Calculated properties

Task: estimate the WC result for Cs2LaBiTe4 (P2/m).
Answer: E_f -1.02 eV atom⁻¹

Q: What does PBEsol give for tetragonal ZrSn2CuN (P4/mmm)?
A: The E_f is 0.04 eV atom⁻¹.

Q: What does PET-OMat-S (machine-learned potential) give for tetragonal Pd4Mg3Al (I4/mmm)?
A: The E_f is -0.78 eV atom⁻¹.

Task: estimate the PBEsol result for cubic MgIr2In (Fm-3m).
Answer: E_f -0.21 eV atom⁻¹

Q: What does PET-OMAD-S (machine-learned potential) give for tetragonal Ti2Ru3AgAl2 (P4/mmm)?
A: The E_f is -0.62 eV atom⁻¹.

Q: What does r2SCAN give for rhombohedral LaTiP2 (R-3m)?
A: The E_f is -1.43 eV atom⁻¹.

Task: estimate the mBEEF result for orthorhombic Nb2S5 (Fdd2) (remark: doubtful: it includes the strain energy of another functional's geometry).
Answer: E_f -0.71 eV atom⁻¹

Task: estimate the r²SCAN+rVV10 result for monoclinic RbFeS2 (C2/c) (remark: doubtful: it includes the strain energy of another functional's geometry).
Answer: E_f -1.10 eV atom⁻¹

Q: What does mBEEF give for inverse perovskite La3InO?
A: The E_f is -1.58 eV atom⁻¹.

Q: What does HSE06 give for rhombohedral LaAg3AuIn (R3m)?
A: The E_f is -0.39 eV atom⁻¹.

Task: estimate the AM05 result for trigonal Au2TiF6 (P-31m).
Answer: E_f -1.99 eV atom⁻¹

Q: What does r2SCAN give for tetragonal CsKPdH2 (I4mm)?
A: The E_f is -0.29 eV atom⁻¹.

Q: What does WC give for monoclinic MgCd2STe2 (C2) (remark: doubtful: it includes the strain energy of another functional's geometry)?
A: The E_f is -0.51 eV atom⁻¹.

Task: estimate the mBEEF result for tetragonal Sr2PdAgN (P4/mmm).
Answer: E_f -0.49 eV atom⁻¹

Q: What does r²SCAN+SOC give for tetragonal ZrTaNb2N4 (P4mm)?
A: The E_f is -1.29 eV atom⁻¹.

Task: estimate the PBEsol result for orthorhombic Au2In (Cmcm).
Answer: E_f -0.11 eV atom⁻¹

Q: What does PBEsol give for cubic Ba3GaO (Pm-3m)?
A: The E_f is -1.21 eV atom⁻¹.

Q: What does HSE06 give for InGaAl4P2Sb4 (Cm)?
A: The E_f is -0.35 eV atom⁻¹.

Task: estimate the SCAN result for trigonal Tl2AgIrCl6 (P-3m1) (remark: doubtful: it includes the strain energy of another functional's geometry).
Answer: E_f -0.85 eV atom⁻¹

Task: estimate the LDA result for trigonal SnGe8Si3 (P3m1).
Answer: E_f 0.06 eV atom⁻¹

Task: estimate the PBEsol result for monoclinic KInGe2O6 (C2/c).
Answer: E_f -1.77 eV atom⁻¹

Task: estimate the AM05 result for tetragonal MgAg2SnSe4 (I-42m) (remark: doubtful: it includes the strain energy of another functional's geometry).
Answer: E_f -0.45 eV atom⁻¹

Q: What does r²SCAN+SOC give for orthorhombic ordered Cs0.25Rb0.75HPo (Imm2) (remark: doubtful: it includes the strain energy of another functional's geometry)?
A: The E_f is -0.57 eV atom⁻¹.

Q: What does r²SCAN+SOC give for BeCd2ZnTe4 (R3m)?
A: The E_f is -0.47 eV atom⁻¹.

Q: What does PET-MAD-S 1.6 (machine-learned potential) give for trigonal ordered Hg0.375Mg0.625S0.625Se0.375 (P3m1)?
A: The E_f is -1.08 eV atom⁻¹.

Q: What does HSE06 give for tetragonal CaAg2GaS4 (I-42m) (remark: doubtful: it includes the strain energy of another functional's geometry)?
A: The E_f is -0.82 eV atom⁻¹.

Q: What does r²SCAN+SOC give for rhombohedral MgCu4S3Te2 (R3m) (remark: doubtful: it includes the strain energy of another functional's geometry)?
A: The E_f is -0.29 eV atom⁻¹.

Task: estimate the HSE06 result for orthorhombic LiAlO2 (Pna21).
Answer: E_f -2.84 eV atom⁻¹
In the lab, LiAlO2 (P41212) shows a formation enthalpy of -1190 kJ/mol (298 K, Kubaschewski's thermochemical tables).

Q: What does vdW-DF3-opt2 give for orthorhombic NbIrCuPt (Pmmm)?
A: The E_f is -0.33 eV atom⁻¹.

Task: estimate the PBEsol result for In7PAs6 (R3m).
Answer: E_f -0.19 eV atom⁻¹

Q: What does r2SCAN give for rhombohedral ZnIn4P4Se (R3m)?
A: The E_f is -0.46 eV atom⁻¹.

Q: What does PBEsol give for hexagonal LaCuIn (P63/mmc)?
A: The E_f is -0.32 eV atom⁻¹.